First-principles data

We ran an estimate of Ce³⁺'s light (r²SCAN+U ΔSCF and a learned potential's force constants) on CsYH4 (P4/mbm, #127) (remark: in a strongly distorted host) and found that its estimated Stokes shift for trivalent cerium is 0.45 eV and its predicted full width at half maximum of each of the two Ce³⁺ emission sub-bands at 300 K is 366 meV. We ran HSE06 with spin-orbit coupling where it matters, at 300 K on Al2Ge3O9 (P-1, #2) (carriers: electrons) and found that its conduction-band DOS effective mass from HSE06 is 0.35 m0. We ran r²SCAN+rVV10 on the (01-15) surface of BBO (BaB2O4) (R-3, #148) and found that its surface energy γ is 0.5 J m⁻². We ran r2SCAN on lutetium tungstate (Lu2W3O12) (Ia-3d, #230) and found that its ρ is 5.82 g/cm3 and its crystal binding energy relative to isolated atoms is 6.71 eV per atom. When BaIrSn (P4/nmm) is calculated with r²SCAN+rVV10, the G-modulus is 24 GPa and the Young's modulus of elasticity is 61 GPa. When Ga3AsS3 (P2221) is calculated with r²SCAN+rVV10, the theoretical VBM–CBM gap is 1.5 eV. When La4O4SeS2 (Amm2, #38) is calculated with r2SCAN, the magnetization M is 0.0 μB/atom. We ran r2SCAN on BiSc3O6 (Ia-3, #206) and found that its formation energy per atom is -3.1 eV per atom. We ran r2SCAN on the (210) surface of RhPO4 (Pnma) (remark: may be polar) and found that its surface energy γ is 1.3 J m⁻². We ran HSE06 on LaTa3W3MoSe14 (P-6, #174) and found that its theoretical VBM–CBM gap is 1.4 eV. We ran PBEsol on Ta2W3Au2 (I4/mmm, #139) and found that its B_0 is 258 GPa. When the (10-12) surface of GaHfO3 (P-31m, #162) is calculated with r2SCAN, the surface energy γ is 1.1 J m⁻². We ran a search for hops corrected in HSE06 (with a learned potential, which alone relaxed some or all structures) on olivine-type lithium iron arsenate (ion: Li, by: vacancy, directions: 1) and found that its HSE06 hybrid-functional diffusion barrier of lithium vacancies along the easiest route is 0.17 eV. We ran r2SCAN on BaGa2Se3S (Ama2) and found that its B_0 is 31 GPa. We ran r2SCAN on Ca5Pt2 (C2/c, #15) (element: Pt) and found that its surface energy of the most stable facet and termination is 0.53 J m⁻², its work function of the most stable termination of the lowest-energy surface is 2.71 eV and its exposed Pt fraction on the most stable surface (top view) is 23 %. When Tl2Ba5Mn5(SO4)12 (P2, #3) is calculated with r²SCAN+U, the formation energy per atom is -2.0 eV per atom. We ran r2SCAN on TiFeIrAl (F-43m, #216) and found that its formation energy per atom is -0.8 eV per atom. We ran r2SCAN on the (110) surface of Li11Ti5O16 (P-1, #2) (on: anion) and found that its anion-site hydrogen adsorption energy ΔE_ads is -2.79 eV. When the (103) surface of Sr3Nb2O7 (I4/mmm) is calculated with r²SCAN+rVV10, the surface energy γ is 1.3 J m⁻². We ran HSE06 on KVO2(SO4)·3H2O (P21) and found that its theoretical minimum direct band gap is 4.67 eV. As measured, CsCu3O2 (P-3m1) has a volume of 21.65 Å³/atom (diffraction). When CsCu3O2 (P-3m1) is calculated with r2SCAN, the cell volume per atom is 21 A^3/atom. We ran r²SCAN+rVV10 on ordered ErSb0.25As0.75 (Pm-3m, #221) and found that its ρ is 8.50 g/cm3, its energy above the convex hull of competing phases is 52 meV per atom and its density of states at the Fermi level is 0.08 per eV per atom. We ran r2SCAN on a neutral O vacancy in ScIn2(BO3)3 (C2/c, #15) and found that its change in net spin moment caused by a single vacancy is 0.00 Bohr magnetons. We ran optB86b-vdW on CsAl2SbTe2 (P-4m2, #115) and found that its ρ is 4.58 g/cm3 and its energy above the convex hull of competing phases is 37 meV per atom. We ran r²SCAN+rVV10 on Bi3SbTe6 (R-3m) and found that its formation energy per atom is -0.2 eV per atom. We ran r2SCAN on the (111) surface of Ni21B20 (C2/m, #12) (NSP calculation) and found that its surface energy γ is 1.6 J m⁻². We ran r2SCAN on the (21-31) surface of CaCu3Pt3O8 (R3, #146) (slab: large) and found that its r2SCAN E_ad(H2O) is -1.36 eV, its r2SCAN E_ad(NH3) is -2.17 eV and its H2O adsorption energy minus NH3 adsorption energy with the r2SCAN meta-GGA functional is 0.81 eV. When Cs2CaGeTe2Se2 (Fmm2, #42) is calculated with HSE06+D3, the formation energy per atom is -1.1 eV per atom. We ran r2SCAN on the (010) surface of Ca2BiVO6 (Cmc2_1, #36) and found that its surface energy γ is 0.6 J m⁻². We ran r²SCAN+rVV10 on Na2Mo6Se3S3 (P2_1/m, #11) and found that its ρ is 5.72 g/cm3, its energy above the convex hull of competing phases is 14 meV per atom, its crystal binding energy relative to isolated atoms is 4.76 eV per atom and its density of states at the Fermi level is 0.03 per eV per atom. We ran r²SCAN+U+rVV10 on the (111) surface of CuTcO4 (Pna2_1, #33) and found that its surface energy γ is 0.3 J m⁻². When MnRhAl2 (I4/mmm, #139) is calculated with r2SCAN, the formation energy per atom is -0.7 eV per atom.